BiTeU [P4/nmm], +2% isotropic strain within the (001) plane; DFT-r2SCAN; density of states N(E) averaged over approximately E_F ± 0.2 eV 0.868 states/eV per atom; spin polarization near E_F 78.90 %; highest spin moment of any atom 2.720 Bohr magnetons; energy difference ΔE with respect to the unstrained lattice 10.76 meV atom⁻¹; average in-plane stress (tensile positive) 2.620 GPa
Co₃Mo₂Ru [R3̄m]; PET-OMat-S (machine-learned potential); V/N 12.7 Å³ per atom
Ca₂PtRhSi₂ [P2₁/m], +1.5% isotropic strain within the (001) plane; DFT-r2SCAN; calculated band-gap energy 0.00 eV
LiO₂Sb [P2₁/m]; MS2; calculated min. direct gap 3.512 eV
Rb2MnBr4 [Fmmm], -2% uniaxial strain along [001]; optPBE-vdW; highest spin moment of any atom 4.318 Bohr magnetons
C₂₀H₂₀F₆O₄PS₁₂ [P1̄], at 6 GPa; r²SCAN+D3(BJ) (remark: without LO-TO splitting); top zone-centre optical mode 3227 1/cm
BiNaO₆Pb₂ [C2/m]; MACE-MPA-0 (machine-learned potential); Voigt–Reuss–Hill shear modulus 25.24 GPa; polycrystalline Young's modulus (Hill) 65.42 GPa; ν (Hill average) 0.296; polycrystalline P-wave velocity 3.489 km s⁻¹; aggregate shear-wave velocity V_S 1.878 km s⁻¹; Debye temperature from elastic constants 241.7 K
CsKI2O6 [Pm], +0.75% biaxial strain in the (001) plane; DFT-r2SCAN; directionally averaged hole effective mass (harmonic mean) 0.858 m_0; energy difference ΔE with respect to the unstrained lattice 0.177 meV atom⁻¹; average in-plane stress (tensile positive) 0.407 GPa
VSn2S6 [R-3], on the lattice of NbSn2S6; r²SCAN+rVV10; calculated band-gap energy 0.00 eV
KInTe [Cmcm]; PET-OMat-S (machine-learned potential); V/N 38.4 Å³ per atom
ORb₆Se₂ [P3̄m1]; DFT-PBEsol; formation energy -1.03 eV atom⁻¹
Cu₂Ga₃Ti₃ [P6̄2m]; DFT-r2SCAN; formation energy -0.33 eV atom⁻¹
BaSn3O4 [P-62c]; TASK; average electron effective mass 0.62 m_0
Fe₈MnNi₃ [Pmmm]; MS1; net spin moment 2.32 μ_B/atom
CdGeK₂SSe₃ [Cmc2₁]; DFT-r2SCAN; energy per atom referenced to the Cm atomic arrangement -0.480 meV atom⁻¹
Ga7AlTe3Se5 [P3m1]; r²SCAN+D3(BJ) (remark: doubtful); average electron effective mass 0.53 m_0
AlAs₂Ga₂P [Imm2]; PET-MAD-S 1.6 (machine-learned potential); bulk modulus 70 GPa
Al₅Y₄Zn [Amm2], uniaxial [100] strain of +1%, laterally clamped; DFT-r2SCAN; density of states N(E) averaged over approximately E_F ± 0.2 eV 0.723 states/eV per atom; energy difference ΔE with respect to the unstrained lattice 1.035 meV atom⁻¹; uniaxial normal stress (compression negative) 1.516 GPa
BiCZr₆ [R3̄], with the lattice vectors of Zr₆CSb; DFT-r2SCAN; bulk modulus 117 GPa
Mg₂O₅Sc₂ [P6₃/mmc]; DFT-PBEsol; lowest Γ-point phonon frequency excluding acoustic modes (imaginary reported as negative) 52.57 1/cm; average electronic part of the relative permittivity 3.836; polarization-averaged long-wavelength refractive index 1.959; extraordinary minus ordinary refractive index -0.099
La₅SnZn₂ [I4/mcm]; DFT-HSE06 (remark: doubtful: it includes the strain energy of another functional's geometry); formation energy -0.43 eV atom⁻¹
AsSb₂SeY₄ [Imma], Imma configuration, 62% heteroatomic pairs; DFT-PBEsol; density of states N(E) averaged over approximately E_F ± 0.4 eV 0.259 states/eV per atom; Voigt–Reuss–Hill shear modulus 45.84 GPa; polycrystalline Young's modulus (Hill) 113.9 GPa; maximum zone-centre phonon frequency ω_max of the modelled cell 209.6 1/cm; energy per atom referenced to the P2/m atomic arrangement 21.43 meV atom⁻¹; ν (Hill average) 0.242
Pt₃Sc₄Zn [P4/mmm]; MACE-MPA-0 (machine-learned potential); formation energy -1.03 eV atom⁻¹
ErO₂Pt [R3̄m]; SevenNet-0 (machine-learned potential); lowest Γ-point phonon frequency excluding acoustic modes (imaginary reported as negative) 74.37 1/cm
C₄Cl₃CoO₄Pb [R3]; MGGAC; calculated band-gap energy 2.45 eV
rhombohedral lanthanum aluminium oxide, shear strain of +3% between the [0001] and [112̄0] directions; DFT-r2SCAN; mean nearest-neighbour (NN) spacing 2.017 Å; shortest bond length from La to its first coordination sphere 2.501 Å; longest La bond length in the first coordination shell 2.919 Å
trigonal Te [P3221]; PBEsol+SOC; V/N 32.2 Å³ per atom [experimental value: volume 33.99 Å³/atom (diffraction)]
Al₅SiSr₄ [Amm2]; DFT-r2SCAN (remark: doubtful: two programs disagree under PBEsol); unit-cell edge length b 4.800 Å; lattice parameter c 27.76 Å; ⟨d⟩ from the Si site to its 3 NNs 2.526 Å
Br₆TiTl [R3̄]; SevenNet-l3i5 (machine-learned potential); V/N 36.1 Å³ per atom
CrNb₂Pt₉ [P6₃/mmc]; DFT-PBE; highest spin moment of any atom 3.310 Bohr magnetons
CoPd2Zn [P4mm], +1.5% biaxial strain in the (001) plane; DFT-PBEsol; ε_⊥ (normal to the (001) plane) -2.465 %
InMnTi₂ [P4/mmm]; MACE-MPA-0 (machine-learned potential) (remark: doubtful: it relaxed to a cell whose proportions differ from the given one's by over 8%); lowest Γ-point phonon frequency excluding acoustic modes (imaginary reported as negative) 73.59 1/cm